First-principles data

compound & space group & case & theory & remark & cell volume per atom [Å^3/atom] & observed \\
\hline
Ge$_{4}$Si & C2/m, monoclinic & - & GFN1-xTB (tight binding) & - & 24 & - \\
LaRuSi & P4/nmm & -4.5% biaxial strain in the (001) plane & GGA-PBEsol & - & 20 & unstrained LaRuSi (P4/nmm): volume = 20.92 Å³/atom (diffraction) \\
zinc-blende AlP & - & +0.75% uniaxial strain along [001] & BLYP+D3(BJ) & - & 21 & - \\
Ta2O5 & I4/mmm & - & GGA-PBE & - & 19 & Ta2O5 (Pmmm): volume = 12.73 Å³/atom (diffraction) \\
NbTaAg$_{2}$O$_{6}$ & R3, rhombohedral & +1.2% biaxial strain in the (0001) plane & GGA-PBEsol & - & 12 & - \\
In$_{2}$Mn$_{6}$CN & P4/mmm, tetragonal & -0.5% biaxial strain in the (001) plane & PET-OMat-S (machine-learned potential) & - & 12 & - \\
MoTiN$_{2}$ & P$\bar{3}$m1, trigonal & - & PET-OMAD-S (machine-learned potential) & - & 10 & - \\
InBPSb & Pmm2, orthorhombic & - & GGA-PBEsol & - & 21 & - \\
WHf & Pm$\bar{3}$m, cubic & +2.4% biaxial strain in the (110) plane & GGA-PBEsol & - & 18 & - \\
ZnO & P6$_{3}$/mmc, hexagonal & - & vdW-DF-C09 & doubtful: it relaxed to a cell whose proportions differ from the given one's by over 8% & 13 & ZnO (P63mc): volume = 11.90 Å³/atom (298 K, diffraction) \\
PtNiGeSi & P21 & -0.75% uniaxial strain along [100] & GGA-PBE & - & 14 & - \\
cubic perovskite BaGeO$_{3}$ & Pm$\bar{3}$m, cubic & at 4 GPa & LDA & - & 11 & - \\